- Sn₂RhRu₃Fe₂ (P-4m2): DFT-r2SCAN B0 215 GPa
- NbZr₂SrN₅ (C2/m): DFT-r2SCAN calculated energy band gap 0.0 eV
- Fe₈Ti₃Hf₂Sb₃ (Pm-3m): DFT-r2SCAN B0 134 GPa
- calcium phosphide (R-3c), (11-20) surface plane: DFT-r2SCAN specific surface energy 0.8 J/m^2
- BiTlLi₂ (Fm-3m): r²SCAN+rVV10 formation energy from the elements -0.4 eV atom⁻¹
- Al₂CaC₂ (P-3m1): diffusion Monte Carlo on cohesion (with LDA's fixed nodes) DMC atomization energy per atom 5.18 eV atom⁻¹
- Sn₄Pd₄CoZr₄ (P-43m), double counting: fixed, bands: pbesol, kelvin: 600: PBEsol+DMFT at 600 K with a fixed double counting, paramagnetic DMFT gap in the paramagnetic phase 0.0 eV, DMFT mass renormalization 2.83, DMFT-calculated electronic heat capacity coefficient per f.u. 65.5 mJ/(mol K²), largest long-lived local moment of the paramagnet along a single axis from dynamical mean-field theory 1.50 Bohr magnetons, largest DMFT instantaneous local moment m_inst along the spin quantisation axis 1.77 Bohr magnetons
- La6Ni23 (Fm-3m), (111) surface: DFT-r2SCAN specific surface energy 1.4 J/m^2
- IrSb2O5 (Pbcn): r²SCAN+rVV10 formation energy from the elements -1.1 eV atom⁻¹
- PbSrAs₂ (I-42d): r²SCAN+rVV10 mean atomic volume 31 Å³/atom
- CuPtNi (I4mm): DFT-r2SCAN (remark: the magnetic order is undecided) total magnetic moment per atom 0.3 μB per atom
- Zn₃Cd₂O₅ (Pmn2₁): DFT-r2SCAN density 6.74 g/cm3, ΔE vs. competing phases 23 meV atom⁻¹, E_coh per atom 3.54 eV atom⁻¹
- Pt3Zn5Sn2 (P-6m2): DFT-r2SCAN density 11.16 g/cm3, ΔE vs. competing phases 18 meV atom⁻¹, E_coh per atom 3.56 eV atom⁻¹, total DOS at the Fermi energy 0.24 per eV per atom
- FeMnB₂ (Pmmn): DFT-PBEsol density 6.98 g/cm3, ΔE vs. competing phases 9 meV atom⁻¹, total DOS at the Fermi energy 0.68 per eV per atom
- AsF₆B (R3): r²SCAN+rVV10 total magnetic moment per atom 0.0 μB per atom
- FePtAl2 (Fm-3m): DFT-r2SCAN B0 156 GPa
- SnKSb (P6₃mc): HSE06 with spin-orbit coupling calculated energy band gap 0.6 eV; vs experiment: optical gap = 0.54 eV (from a Tauc plot for an indirect gap, at an unstated temperature, by diffuse reflectance)
- BiSnCdAgSr₂ (P3m1): r²SCAN+rVV10 B0 43 GPa
- LiCa6NiMn2O12 (R32): DFT-r2SCAN density 4.05 g/cm3, E_coh per atom 5.34 eV atom⁻¹
- Ti2Nb7WSe16 (P-6m2): r²SCAN+rVV10 formation energy from the elements -1.1 eV atom⁻¹
- CoBr2 (Pna21), (110) surface: DFT-r2SCAN E_vac − E_VBM 6.5 eV
- Lu13Co18H24 (P4/mmm), double counting: fixed, bands: r2scan, kelvin: 600: r²SCAN+DMFT at 600 K with a fixed double counting, paramagnetic DMFT gap in the paramagnetic phase 0.0 eV, largest long-lived local moment of the paramagnet along a single axis from dynamical mean-field theory 0.66 Bohr magnetons, largest DMFT instantaneous local moment m_inst along the spin quantisation axis 1.55 Bohr magnetons
- TiMnCa₂Sr₂Ge₂O₁₂ (P1): DFT-r2SCAN mean atomic volume 11 Å³/atom
- Pd₅CoGe₃ (Amm2): DFT-r2SCAN largest atomic magnetic moment 2.00 Bohr magnetons, μ_0M_s 0.00 T, abs((N_↑ − N_↓)/(N_↑ + N_↓)) at EF 0.00 %, FM stabilisation energy against the most favourable competing order -15 meV per magnetic atom